{"formula": "CdAg3", "sg": "Cmcm", "xc": "SOGGA", "volume [Å³/atom]": 17.1}
{"formula": "Ti3Ca4O10", "sg": "I4/mmm", "xc": "SCAN", "mean electron mass [m_e]": 0.63}
{"formula": "MnIr2Al", "sg": "P4/mmm", "xc": "PET-OMat-S (machine-learned potential)", "volume [Å³/atom]": 13.8}
{"formula": "As2SO2", "sg": "P1", "case": "P1 order with 44% unlike pairs", "xc": "SCAN", "remark": "doubtful: it includes the strain energy of another functional's geometry", "energy relative to the C2 order [meV/atom]": -22.42}
{"formula": "Sn8Au2Pd3Co", "sg": "Pm", "xc": "PET-OMat-S (machine-learned potential)", "remark": "without LO-TO splitting", "top optical phonon [cm-1]": 192}
{"formula": "GaSiTe3", "sg": "C2/m", "xc": "HSE06+D3(BJ)", "theoretical band gap [eV]": 0.73}
{"formula": "Ir4FeLa2Ge3", "sg": "P-4m2", "xc": "PET-OMat-S (machine-learned potential)", "remark": "not the ground state", "volume [Å³/atom]": 18.7}
{"formula": "Ni3CoTaZr", "sg": "R3m", "xc": "vdW-DF3-opt2", "density of states within about 0.4 eV of the Fermi level [states/eV per atom]": 1.160}
{"formula": "Sn2Cu2Ca", "sg": "C2/m", "xc": "r2SCAN-L", "energy of formation [eV/atom]": -0.31}
{"formula": "C4H6N2Te2Pb", "sg": "Pmmn", "case": "at 1 GPa", "xc": "DD-r2SCANH+SOC", "theoretical smallest direct gap [eV]": 3.220}
{"formula": "α-VSr2O4", "case": "-1.5% biaxial strain in the (100) plane", "xc": "DFT (LDA)", "net moment [μB/atom]": 0.11}
{"formula": "CdPd", "sg": "Pm-3m", "xc": "PET-OMAD-S (machine-learned potential)", "elastic constant C11 [GPa]": 112.1, "elastic constant C12 [GPa]": 137.8, "elastic constant C44 [GPa]": 77.88}
{"formula": "Sc3MgO", "sg": "Cmcm", "xc": "DFT (r2SCAN)", "lattice constant a [Å]": 3.324, "lattice constant b [Å]": 12.39, "lattice constant c [Å]": 8.994, "density [g/cm³]": 3.141, "mean distance to the nearest neighbour [Å]": 2.406}
{"formula": "TaTiScO6", "sg": "P-31c", "xc": "DFT-PBEsol", "energy of formation [eV/atom]": -3.19}
{"formula": "Ir2UGe2", "sg": "I4/mmm", "case": "+3% biaxial strain in the (001) plane", "xc": "DFT-PBEsol", "remark": "not the ground state", "density of states within about 0.2 eV of the Fermi level [states/eV per atom]": 1.934, "spin polarisation near the Fermi level [%]": 72.52, "largest spin moment on one atom [μB]": 2.068, "energy relative to the unstrained cell [meV/atom]": 27.32, "mean in-plane stress, positive in tension [GPa]": 8.084}
{"formula": "Zr2Si", "sg": "Pnma", "case": "+2.4% biaxial strain in the (001) plane, other dimensions held", "xc": "DFT (r2SCAN)", "density of states within about 0.4 eV of the Fermi level [states/eV per atom]": 0.852, "energy relative to the unstrained cell [meV/atom]": 17.28, "mean in-plane stress, positive in tension [GPa]": 5.664}
{"formula": "Ru2RhSc3Ge3", "sg": "Amm2", "xc": "SevenNet-l3i5 (machine-learned potential)", "shear modulus (Hill average) [GPa]": 39.39, "Young's modulus (Hill average) [GPa]": 108.0, "Poisson's ratio (Hill average)": 0.371, "longitudinal speed of sound in a polycrystal [km/s]": 5.135, "transverse speed of sound in a polycrystal [km/s]": 2.328, "elastic Debye temperature [K]": 305.7}
{"formula": "Ba3OS2", "sg": "P-3m1", "case": "P3m1 order with 17% unlike pairs", "xc": "DFT (LDA)", "hole mass (harmonic mean over directions) [m_e]": 0.719}
{"formula": "Ni3CoPtFe5", "sg": "P4mm", "xc": "PET-OMat-S (machine-learned potential)", "lowest optical phonon at the zone centre (negative if imaginary) [cm⁻¹]": 58.66}
{"formula": "ZnSnF6", "sg": "R-3", "experimental value": "volume 13.55 Å³/atom (diffraction)", "xc": "DFT-PBEsol", "volume [Å³/atom]": 13.5}
{"formula": "ZrSc8C6", "sg": "R-3", "case": "at 1.5 GPa", "xc": "DFT (r2SCAN)", "theoretical band gap [eV]": 0.00}
{"formula": "Re3Pt", "sg": "Pm-3m", "case": "on the lattice of Mn3Pt", "xc": "hybrid DFT (HSE06)", "density of states within about 0.2 eV of the Fermi level [states/eV per atom]": 0.468, "mean Fermi velocity [10⁵ m/s]": 8.160}
{"formula": "Fe2MnSi", "sg": "P4/mmm", "case": "spins up-up-down", "experimental value": "Fe2MnSi (L2_1, Fm-3m): saturation moment per atom 0.44 μB", "xc": "LDA (VWN)", "net moment [μB/atom]": 0.32}
{"formula": "AlBiCl6", "sg": "R-3", "xc": "PET-OMat-S+D3(BJ) (machine-learned potential)", "elastic constant C44 [GPa]": 29.26, "Poisson's ratio (Hill average)": 0.239, "longitudinal speed of sound in a polycrystal [km/s]": 3.925, "transverse speed of sound in a polycrystal [km/s]": 2.297, "elastic Debye temperature [K]": 262.7}